First-principles data

With PBE+U, we obtain for gaspéite (NiCO₃) (remark: not the ground state) a largest spin moment on one atom of 1.774 μB. Measurements on it find an ordered moment of 1.9 μB (for Ni, at 4.5 K, by neutron diffraction, on a powder).
Calculations on Ag2 Ge2 Ni1 O6 (Fdd2) with PBE+U yield a largest spin moment on one atom of 1.780 μB.
With PBE, we obtain for Ga2AlAs3 (P3m1) (on the lattice of In2AlAs3) (remark: doubtful) a shear modulus (Hill average) of 30.40 GPa, a Young's modulus (Hill average) of 67.82 GPa, an elastic constant C11 of 73.20 GPa, an elastic constant C12 of 11.24 GPa, an elastic constant C13 of 4.37 GPa and an elastic constant C33 of 78.31 GPa.
Calculations on Cd1 Mg1 O3 Zn1 (P3m1) (+2% biaxial strain parallel to (112̄0)) with PBE+D3(BJ) yield a mean electron mass of 0.20 m_e.
With LDA, we obtain for Sb2 Te3 (R3̄m) a calculated band gap of 0.0 eV. In the lab, it shows a band gap of 0.3 eV (300 K).
Calculations on Ba2 Bi1 Sb1 Zn1 (Ima2) (+2.4% biaxial strain parallel to (100)) with PBE yield a longest distance from Bi to its first shell of neighbours of 2.906 Å and a strain normal to the (100) plane of -1.034 %.
Calculations on Al1 Ga1 In1 N3 (P3m1) with PET-OMAD-S+D3(BJ) (machine-learned potential) yield a bulk modulus of 170 GPa.
With MACE-MPA-0 (machine-learned potential), we obtain for O8 Ta2 Ti1 Y1 (C2) a volume of 12 Å³/atom.
Calculations on Ba2 O6 Sc1 Ta1 (Pmm2) (-1% biaxial strain parallel to (010)) with LAK (remark: doubtful) yield a hole mass (harmonic mean over directions) of 1.673 m_e.
Calculations on Si2CGe (Pm) with PBEsol yield a volume of 15 Å³/atom.
Calculations on Au1 Hg3 (P6₃/mmc) with r2SCAN+D4 (remark: doubtful) yield a density of states within about 0.2 eV of the Fermi level of 0.336 states/eV per atom.
Calculations on Mo1 S2 Se2 Sn1 (P3m1) with PBE+D3(BJ) yield a volume of 21 Å³/atom.
Calculations on CrFeAs2 (P-3m1) (+0.5% biaxial strain in the (0001) plane) with PBE yield a density of states within about 0.2 eV of the Fermi level of 0.653 states/eV per atom, a mean Fermi velocity of 3.412 10⁵ m/s, a spin polarisation near the Fermi level of 42.81 %, a largest spin moment on one atom of 2.394 μB, an energy relative to the unstrained cell of 0.474 meV/atom and a mean in-plane stress, positive in tension of 1.140 GPa.
Calculations on Na3As-type Na₃Sb (under uniaxial strain of +2% in the [11̄00] direction) with r2SCAN yield an energy relative to the unstrained cell of 1.139 meV/atom and a uniaxial stress, positive in tension of 0.712 GPa.
With PBE+U, we obtain for Ag7 Eu2 Rh3 (P2/m) an energy of formation of -0.1 eV/atom.
With PBEsol, we obtain for Al10 Nb1 W1 (R3̄) (under uniaxial strain of +1% in the [0001] direction) a density of states within about 0.4 eV of the Fermi level of 0.227 states/eV per atom, an energy relative to the unstrained cell of 1.193 meV/atom and a uniaxial stress, positive in tension of 2.432 GPa.
With PBE, we obtain for Cd1 Zn3 (Pmm2) (under uniaxial strain of -0.8% in the [010] direction) a volume of 17 Å³/atom.
With EAM (force field), we obtain for Al1 Co1 Cu1 (Pm) (remark: without LO-TO splitting) a top optical phonon of 371 cm-1.
Calculations on Ge5 N8 Si1 (I4̄) (+1.5% biaxial strain parallel to (001)) with PBEsol yield a mean in-plane stress, positive in tension of 3.872 GPa.
With PBE+D3, we obtain for a sheet of Bi2 Br2 Cl1 I3 (remark: doubtful) an electron affinity of 4.0 eV.
Calculations on rhombohedral BaTiO3 (R3m) (-0.5% uniaxial strain along [0001]) with PBEsol0 yield a calculated smallest direct gap of 5.185 eV. Experimentally, unstrained BaTiO3 (P4mm) has a smallest direct gap of 3.05 eV (298 K, optical absorption).
Calculations on Cs1 Cu1 O2 (Cmcm) with PBEsol (remark: doubtful) yield a static permittivity of 7.
Calculations on Al1 In2 N5 Y2 (R3̄m) (+2% biaxial strain parallel to (0001)) with PBEsol yield a strain normal to the (0001) plane of -1.127 %.
With PW91, we obtain for monoclinic HfO₂ (P2₁/c) (-2% biaxial strain parallel to (001)) a volume of 12 Å³/atom. In the lab, unstrained HfO2 (P21/c) shows a volume of 11.53 Å³/atom (diffraction).
Calculations on Ag2 Cr2 O19 Ti7 (C2/m) with PBE+U yield a lattice constant a of 12.31 Å, a lattice constant b of 3.823 Å, a lattice constant c of 15.83 Å and a β of the conventional cell of 104.1 °.
Calculations on Nb1 P2 Ta1 (Imm2) (+1.6% biaxial strain parallel to (001)) with PBEsol yield a volume of 16 Å³/atom.
With PBEsol, we obtain for Mg4SSeTe2 (Pm) (at 1.5 GPa) a volume of 28 Å³/atom.
With rev-vdW-DF2, we obtain for Bi1 O6 Pb2 Ta1 (Pmm2) a volume of 17 Å³/atom.
Calculations on MnP-type NiSi (Pnma) (+2% biaxial strain in the (001) plane) with GFN1-xTB (tight binding) (remark: doubtful: it relaxed to a cell whose proportions differ from the given one's by over 8%) yield an energy relative to the unstrained cell of 3.635 meV/atom and a mean in-plane stress, positive in tension of 2.331 GPa.
With r2SCAN, we obtain for N3 Nb1 Ti2 (Immm) a lattice constant a of 3.028 Å, a lattice constant b of 4.303 Å, a lattice constant c of 9.157 Å, a density of 6.420 g/cm³, a mean distance to the nearest neighbour of 2.122 Å and a shortest distance from Nb to its first shell of neighbours of 2.152 Å.
With PBEsol, we obtain for Co1 Ru1 (R3̄m) a volume of 12 Å³/atom.
Calculations on Ag3 Cu2 Ni1 Sn2 (Pm) (-1.5% biaxial strain parallel to (001)) with PBE yield a longest distance from Cu to its first shell of neighbours of 3.119 Å and a strain normal to the (001) plane of 2.178 %.